DFT results

At the r2SCAN+rVV10 level, K2PtTe (Cmcm) shows a calculated Kane energy EP of the lowest direct interband transition of 0.55 eV and a calculated absorption onset offset E_onset − Eg of 0.06 eV.
At the Boltzmann equation in PET-MAD, on a structure that the potential relaxed and DFT didn't level, La4OsI4 (C2/c) (temperature: 300) shows a relative coherence contribution to the lattice thermal conductivity at 300 K (BTE, machine-learned potential) of 42 %, a four-phonon scattering rate normalized to the total rate for heat-carrying phonons at 300 K (BTE with MLP force constants) of 6 % and a phonon mean free path at which the normalized cumulative κL reaches 0.5 (BTE with an MLFF, T = 300 K) of 3.8 nm.
At the r2SCAN+rVV10 with independent particles and r2SCAN+rVV10's gap level, Sn2Sb2Te5 (P-3m1) shows an electronic contribution to the relative permittivity at the independent-particle level of 48.73 and a spread of the absorption onset energy E_onset between polarisations of 0.07 eV.
At the r2SCAN+rVV10 level, HgZn(CN)2I (Cm) shows a total magnetic moment per atom of 0.00 Bohr magnetons per atom.
At the r2SCAN+rVV10 level, NbO2F (P4/mmm) shows a formation energy from the elements of -2.96 eV/atom.
At the r²SCAN level, CsCuZrSe3 (Cmcm) shows a formation energy from the elements of -1.34 eV/atom.
At the an independent-particle absorption spectrum (r2SCAN, shifted to HSE06's gap) level, MgTi2Ir2Sn2 (I-42d) (remark: by direct transitions alone, 0.15 eV above the indirect gap) shows a threshold energy hν for an absorption coefficient of 1 per micron of 1.71 eV.
According to an independent-particle absorption spectrum (r2SCAN, shifted to HSE06's gap), Rb4MgMoN4 (I222) has a birefringence at a wavelength of 589 nm of 0.229, an optical constant n at 589 nm of 2.18 and a calculated absorption onset offset E_onset − Eg of 0.23 eV.
According to r²SCAN, Dy3WO6(BO3) (P63) has a maximum electromechanical coupling coefficient k_t² of 1.7 %, a largest d33 over all crystal orientations of 4.6 pC/N, a piezoelectric coefficient e33 along the direction of its maximum of 0.71 C m⁻², a maximum effective transverse piezoelectric coefficient e31,f of 0.72 C m⁻², a maximum longitudinal piezoelectric voltage coefficient of 34.0 mV m/N and a maximum piezoelectric energy-harvesting FOM (e31,f)²/(ε_0ε_r) of 3.8 GPa.
At the r²SCAN level, Mg3NiZnSn3 (Cm) shows a mean atomic volume of 21.9 Å^3/atom.
According to r²SCAN, CsCd(NO2)3 (R3) has a ρ of 3.93 g/cm³, an energy above the lowest-energy combination of other phases of 101 meV per atom and an energy of cohesion of 3.73 eV/atom.
At the r2SCAN+D4 level, YSCl (Pnma) shows a formation energy from the elements of -2.56 eV/atom.
According to r2SCAN, from the Fermi surface, TaRu2B2 (P31) has an average plasma frequency of 1.81 eV.
According to r²SCAN, SrTl4 (I4/m) has a formation energy from the elements of -0.23 eV/atom.
At the r2SCAN+rVV10 level, Cs2SnO2 (P212121) shows a total magnetic moment per atom of 0.00 Bohr magnetons per atom.
According to r²SCAN, LiCuAl (Imma) has a ρ of 3.64 g/cm³, an energy above the lowest-energy combination of other phases of 61 meV per atom, an energy of cohesion of 3.20 eV/atom and a density of states at the Fermi level of 0.29 per eV per atom.
At the PET-OMAD, anharmonic (SCPH), static frequency at 300 K (on a structure that the potential relaxed and DFT didn't) level, NaBiCu2Cl6 (R-3) (temperature: 300) shows a static-limit frequency of the softest q = 0 optical phonon at 300 K from SCPH with a machine-learned force field of 35 1/cm.
According to rev-vdW-DF2, NaMgSb (P4/nmm) has a ρ of 3.43 g/cm³ and an energy above the lowest-energy combination of other phases of -110 meV per atom.
At the HSE06 level, Mg2GaSbO6 (R3) shows a calculated direct band gap of 4.61 eV.
At the HSE06 level, zinc-blende CuCl (F-43m) shows a calculated band gap of 2.35 eV. As measured, CuCl (F-43m) has a band gap of 3.4 eV.
At the r²SCAN level, KNi3Pb5 (P6/mmm) shows a ρ of 8.95 g/cm³, an energy above the lowest-energy combination of other phases of 72 meV per atom, an energy of cohesion of 3.24 eV/atom and a density of states at the Fermi level of 0.60 per eV per atom.
At the anisotropic Eliashberg theory in PBEsol level, Ra2ZnSi (P63/mmc) shows a superconducting transition temperature from anisotropic Eliashberg theory of 0.0 K.
According to r²SCAN, Li8SnO6 (R-3) has a maximum eigenvalue of the hole effective-mass tensor of 6.00 m_e, a VB1–VB2 splitting at the VBM of 0.22 eV, a closest approach in energy of the next band to the lowest conduction band in the vicinity of the CBM of 3.50 eV and a minimum splitting between the top two valence bands near the VBM of 0.00 eV.
At the r²SCAN level, Zn2(SO4)S (Cc) shows a mean atomic volume of 14.9 Å^3/atom.
According to vdW-DF-cx, KBaSeCl (R3m) has a total magnetic moment per atom of 0.00 Bohr magnetons per atom.
According to r²SCAN, Ba3Pb5S8 (P1) has a high-frequency dielectric constant ε∞ (r2SCAN) of 7.75.
At the r2SCAN with independent particles and HSE06's gap, where absorption reaches 1 per μm level, BaMg2P2 (P-3m1) (remark: by direct transitions alone, 0.71 eV above the indirect gap) shows a threshold energy hν for an absorption coefficient of 1 per micron of 2.50 eV.
At the r²SCAN level, Ca4CdO5 (I4/m) shows a total magnetic moment per atom of 0.00 Bohr magnetons per atom.
At the r2SCAN+rVV10 level, Ra2SrBr6 (P-62m) (remark: without LO-TO splitting) shows a highest optical phonon frequency at Γ of 146 1/cm.
According to r2SCAN+rVV10, NiSe6I2 (P-1) has a maximum eigenvalue of the hole effective-mass tensor of 7.08 m_e, a VB1–VB2 splitting at the VBM of 0.49 eV, a closest approach in energy of the next band to the lowest conduction band in the vicinity of the CBM of 0.93 eV and a minimum splitting between the top two valence bands near the VBM of 0.18 eV.
At the HSE06 level, CuZn4PS3 (P3m1) shows a calculated band gap of 0.80 eV.
At the r2SCAN+rVV10 level, YGaI (P-3m1) shows a spin polarization of the current (negative for minority spin) of 0.0 %, a square root of the Fermi-surface average of v_F² of 2.80 10⁵ m/s, a ħω_p (minimum over directions) of 0.71 eV, a ρλ product of 93.2 10⁻¹⁶ Ω m², a best-axis ρλ product of 71.6 10⁻¹⁶ Ω m² and a (ρλ)_max (worst axis) of 234.8 10⁻¹⁶ Ω m².